hexagonal MgScGa [P63/mmc], neutral Ga-on-Sc antisite, 36-atom cell, from the pure elements
functional: BEEF-vdW
remark: doubtful: it includes the strain energy of another functional's geometry
E_f: 1.58 eV

BiTaO4 [P-1]
functional: DD-PBE0
computed largest energy gap near the Fermi level: 4.450 eV
computed HOMO-LUMO energy gap ΔEHL: 4.450 eV
observed: band gap 2.77 eV (powder, UV-visible diffuse reflectance)

Ru2NiCuAl4 [I4mm], (100) surface, 4.0 Å film
functional: r²SCAN+rVV10
work function φ: 4.86 eV

monoclinic InGa2P2Sb [Cm], (010) surface plane, 6.2 Å film
functional: vdW-DF
computed energy gap: 0.54 eV

hexagonal Mg4IrPtIn2 [P-6m2], (11-20) surface plane, 9.2 Å film
functional: GGA-PBEsol
specific surface energy: 1.09 J/m2

trigonal Hf4S4SeTe3 [P3m1], La substitutional on Hf (next to 3 S and 3 Se), 1 in 12
functional: HSE06+D3(BJ)
mean density of states in a window of roughly ±0.4 eV centred on EF: 0.132 states/eV per atom

orthorhombic Ba2PbF6 [Immm], (001) surface plane, 12.8 Å film
functional: vdW-DF
remark: doubtful: it includes the strain energy of another functional's geometry
specific surface energy: 0.63 J/m2

Ti6Bi2P, (10-10)-cut slab, about 12 Å thick (on the ordered crystal's own axes), with Ta for the outermost Ti
functional: GGA-PBEsol
mean density of states in a window of roughly ±0.2 eV centred on EF: 0.819 states/eV per atom

Mn3FeAl4 [P4/mmm], neutral Mn vacancy (next to 8 Al and 6 Mn), 32-atom cell, from the pure elements
functional: r²SCAN
remark: doubtful: it includes the strain energy of another functional's geometry
E_f: 0.44 eV

tetragonal Zr4NbZn5 [P4/mmm], (110) surface plane, 4.8 Å film
functional: HSEsol
work function φ: 4.40 eV

monoclinic Hf2ZrSnS8 [C2/m], two-dimensional structure, 2 layers
functional: HSE12
E_vac − E_CBM: 5.33 eV

monoclinic CaV2O5 [P21/m], Ag substitutional on vanadium, 1 in 8
functional: r²SCAN+rVV10
total spin moment per cell: 2 Bohr magnetons
largest local spin magnetic moment μ_spin: 0.747 Bohr magnetons

InGaSe3 [C2/m], sheet, 2 layers
functional: HSE06+D3(BJ)
VBM depth below vacuum: 6.63 eV

RbAu2AsS4 [I222], (010) surface, 11.8 Å film
functional: HSE
VBM depth below vacuum: 6.28 eV

VMo4 [C2/m], (100) surface, 18.9 Å film
functional: HISS
computed energy gap: 0.00 eV

tetragonal Ti2Pd2GaBi [I-42d]
functional: GGA-PBEsol
E_f: -0.48 eV per atom